Simulation summary

Crystal	Space group	Functional	Volume [Å³/atom]	experiment
cadmium diarsenide	#98	PBE+D3(BJ)	24.7	-
BaSrBi5Sb	#123	DFT (PBEsol)	31.4	-
indium mononitride	#216	PET-MAD-S 1.6 (machine-learned potential)	15.6	InN (P63mc): volume 15.39 Å³/atom (diffraction)
gallium(III) antimonide	-	r2SCAN meta-GGA	28.8	-
Fe3Pt6Ni2Ag	#12	DFT (PBE)	14.3	-
Li4Zn4AsP3	#215	PET-OMAD-S (machine-learned potential)	15.6	-
Ba2SrHf2TiO9	#65	MACE-MPA-0 (machine-learned potential)	14.0	-
MnCo3	Pmmm	DFT (PBE)	10.7	-
Ag3Ga	#166	PET-MAD-S 1.6 (machine-learned potential)	17.0	-
zircon-type thorium orthogermanate	-	DFT (PBEsol)	14.3	volume 14.24 Å³/atom (diffraction)
Nb2Cr2CN	#11	PET-OMat-S (machine-learned potential)	11.6	-
HgZnSeTe	#160	PET-MAD-S 1.6+D3(BJ) (machine-learned potential)	28.4	-